Calculated properties

C4H5N3O5 (P-1, #2), biaxially strained by -2.4% in the (001) plane / r2SCAN+D3(BJ) (remark: doubtful) / mean electron mass: 4.67 m_e
2Ha-TaSe2, +1.2% axial strain in the [1-100] direction / r2SCAN+D3(BJ) / lattice constant c: 12.96 Å / density: 8.370 g/cm³ / mean distance to the nearest neighbour: 2.591 Å / shortest distance from Se to its first shell of neighbours: 2.591 Å / longest distance from Se to its first shell of neighbours: 2.603 Å / mean transverse strain: -0.248 %; vs experimental value: unstrained TaSe2 (2H, P63/mmc): density = 8.66 g/cm³; unstrained TaSe2 (P63/mmc): a = 3.437, c = 12.8 Å (powder XRD)
Cd4SnS2Se3 (R-3m, #166) / WC / density of states within about 0.2 eV of the Fermi level: 0.120 states/eV per atom
Ni6ZnGe (P-6m2, #187), in the Ni6ZnSn lattice / v2-sregTM / computed band gap: 0.00 eV
NaAgO2 (Cmcm, #63) / SevenNet-l3i5 (machine-learned potential) (remark: without LO-TO splitting) / top optical phonon: 578 cm-1
MnZnGa4O8 (F-43m, #216) / TASK / largest spin moment on one atom: 4.556 μB
PbTi2HfO6 (Fm-3m, #225), at a pressure of 8 GPa / LAK (remark: doubtful) / density of states within about 0.2 eV of the Fermi level: 0.316 states/eV per atom / largest spin moment on one atom: 1.020 μB
Zr3PtNiMnAl3 (P-6, #174) / PBEsol / volume: 16.2 Å³/atom
Ni3Cd (I4/mmm, #139) / LDA (remark: doubtful: it includes the strain energy of another functional's geometry) / energy of formation: 0.11 eV/atom
Cs2NaNbOF5 (I4mm, #107) / SevenNet-0 (machine-learned potential) / volume: 18.2 Å³/atom
Pb3HgTe4 (P-1, #2), chemically ordered, C2/m / PBEsol / lattice constant a: 4.494 Å / lattice constant b: 7.681 Å / lattice constant c: 7.805 Å / density: 8.692 g/cm³ / mean distance to the nearest neighbour: 3.114 Å
Ta2C (I4/mcm, #140) / PBEsol / density: 16.24 g/cm³ / mean distance to the nearest neighbour: 2.392 Å / lattice constant a: 5.497 Å / lattice constant c: 5.061 Å / mean distance from the Ta site to its 4 nearest neighbours: 2.392 Å; vs experimental value: Ta2C (hexagonal): density = 15 g/cm³
NaLiCa2Br6 (R3, #146) / HSE06 / computed band gap: 5.85 eV
Ca2LaInS4 (P2/m, #10), biaxially strained by +1.2% in the (001) plane / SCAN+rVV10 / volume: 25.6 Å³/atom
HgI (I4/mmm, #139), biaxially strained by -1% in the (001) plane / mBJ / computed smallest direct gap: 2.446 eV
Sc4SnSe3 (Cmmm, #65), in the Sc4GeSe3 lattice / r2SCAN / mean distance to the nearest neighbour: 2.722 Å / mean distance from the Sn site to its 6 nearest neighbours: 2.785 Å